SbClF8 (P-1): theory against experiment

Density: expt.: 3.28 g/cm³ (single crystal, X-ray density, X-ray diffraction) | calculated: r²SCAN+rVV10 3.67 g/cm³
Volume: expt.: 15.63 Å³/atom (diffraction) | calculated: r²SCAN+rVV10 13.98 Å³/atom